Simulation summary

1. antifluorite dimagnesium stannide (space group Fm-3m, No. 225): r²SCAN V/N 25.8 Å3/atom [experiment: volume = 25.80 Å³/atom (diffraction)]
2. Li₉Hg (space group R-3m, No. 166): r²SCAN V/N 19.2 Å3/atom
3. TiSnS₂ (space group R-3m, No. 166): r2SCAN+rVV10 V/N 20.9 Å3/atom
4. Li2Hg2Al (space group I4mm): PBEsol V/N 17.2 Å3/atom
5. Ca₂SnI₆ (space group R-3, No. 148): r2SCAN+rVV10 V/N 40.5 Å3/atom
6. Na₄CdP₂ (space group R-3m, No. 166): r2SCAN+rVV10 V/N 25.9 Å3/atom
7. Na₂LiSn₃ (space group I4₁/amd, No. 141): r²SCAN V/N 24.7 Å3/atom
8. Ti₂Rh₆B (space group Fm-3m, No. 225): r²SCAN V/N 13.4 Å3/atom